Computed values

r²SCAN run on ScZr5Be2B10 (C2/m) finished: shear modulus of elasticity = 208 GPa, E = 470 GPa
B3LYP run on Li2MgAlBTe5 (C2221, no. 20) finished: net magnetization = 0.00 μ_B/atom
r²SCAN run on Li2RuSi3 (P63/mmc, no. 194), spin-orbit: if heavy finished: ω_log = 18.6 meV, intrinsic London penetration depth from r²SCAN, with any correction for spin-orbit coupling = 68 nm, r2SCAN superconducting coherence length in the clean limit, including any spin-orbit correction = 10 nm, relative width of the superconducting gap distribution on the Fermi surface in r2SCAN, with any spin-orbit coupling correction = 36 %, r2SCAN λ⟨ω²⟩ with spin-orbit correction where applied = 711 meV²
r²SCAN run on Ta4GeSi7 (P6222) finished: volume per atom = 14.6 Å^3/atom
Ziman's formula (on r2SCAN's electron-phonon coupling, with PBEsol's spin-orbit correction) run on Rh2Te (I4/mmm, no. 139), spin-orbit: if heavy finished: d ln ρ_e-ph/dT at T = 300 K (r2SCAN, SOC-corrected where applicable) = 0.347 % per K
AMSET without the carriers' screening of phonons (r2SCAN's bands fitted to HSE06's, with spin-orbit coupling) run on Bi6WO12 (R-3), temperature: 900, bands: hse06, carriers: electrons, doping: 19 finished: electron mobility at 900 K (AMSET) = 2 cm²/(V s), AMSET electron mobility along the second-best axis at 900 K = 2 cm²/(V s), relative contribution of polar optical phonons to electron scattering in the pure crystal at 900 K = 99 %, electron POP scattering rate at 900 K (undoped crystal) = 491.8 per ps, AMSET carrier mobility at an n-type doping level of 10¹⁹ cm⁻³ and T = 900 K = 2 cm²/(V s), electrical conductivity at an electron concentration of 10¹⁹ cm⁻³ and 900 K (AMSET) = 4 S/cm
r²SCAN run on Sc2SiBSe (P-6m2, no. 187) finished: formation energy per atom = -1.13 eV per atom
r2SCAN+rVV10 run on CaFe2O4-type CaCo2O4 (201), no spin finished: surface energy γ = 2.31 J m-2
r²SCAN run on SnGeO4 (I41/a, no. 88) finished: net magnetization = 0.00 μ_B/atom
r²SCAN run on Dy4MgAl3B16 (Pmm2, no. 25) finished: volume per atom = 10.3 Å^3/atom
HSE06 run on KTlMoO4 (C2/m) finished: computed band gap = 4.61 eV
r²SCAN run on Hf3TiNi4Ge4 (213) (I-42m, no. 121), no spin (remark: may be polar) finished: surface energy γ = 2.39 J m-2
r²SCAN run on SrTiPd2Sb2 (I-42d), (105) surface (remark: may be polar) finished: surface energy γ = 0.88 J m-2
r²SCAN run on SrAg4Au (P-6m2), (0001) surface finished: surface energy γ = 0.86 J m-2
r²SCAN run on LiAlO2 (R-3m, no. 166) finished: formation energy per atom = -2.73 eV per atom [lab value: LiAlO2 (P41212): formation enthalpy = -1190 kJ/mol (298 K, Kubaschewski's thermochemical tables)]
Boltzmann equation in r2SCAN run on Cs2K4Pd3C6 (C2221, no. 20), temperature: 300 finished: direction-averaged lattice contribution to the thermal conductivity at 300 K from Boltzmann transport theory at the r2SCAN level = 2.02 W/(m K), 300 K lattice thermal conductivity (LTC) in the lowest-κ direction from r2SCAN Boltzmann transport calculations = 0.41 W/(m K), κ_L,max/κ_L,min at 300 K (r2SCAN, BTE) = 7.06, average frequency-normalised phonon broadening at 300 K at the r2SCAN level = 5.1 %, relative coherence contribution to the lattice thermal conductivity at 300 K (r2SCAN) = 45 %